First-principles data

Within DFT-r2SCAN, BaTiH4 in R-3m is found to have a volume of 11.8 Å³/atom.
Within DFT-PBEsol, PdNi5Te6Se2 in R3m (external pressure of 1 GPa) is found to have a volume of 20.3 Å³/atom.
Within PET-OMat-S+D3(BJ) (machine-learned potential), C8H7BrO2 in P-1 (external pressure of 4 GPa) is found to have a volume of 8.7 Å³/atom. Experiment gives C8H7BrO2 (P-1) at ambient pressure a volume of 10.70 Å³/atom (173 K, diffraction).
BaCaTaNbO6 in F-43m was studied in DFT (LDA), where its volume equals 12.8 Å³/atom.
Ti5Te4 in I4/m was studied in MACE-MPA-0 (machine-learned potential), where its volume equals 24.3 Å³/atom. In experiments on Ti5Te4 (I4/m), the volume is 21.65 Å³/atom (diffraction).
Within MACE-MPA-0 (machine-learned potential), Ta2MnPd9 in I4/mmm (-1.2% uniaxial strain along [100]) (remark: not the ground state) is found to have a volume of 15.4 Å³/atom.
CoZr4N5 in I4/m (spins antiparallel between neighbouring (101) planes) was studied in DFT-PBEsol, where its volume equals 11.4 Å³/atom.
Within DFT-r2SCAN, MnAu2Sn in Fm-3m is found to have a volume of 18.7 Å³/atom.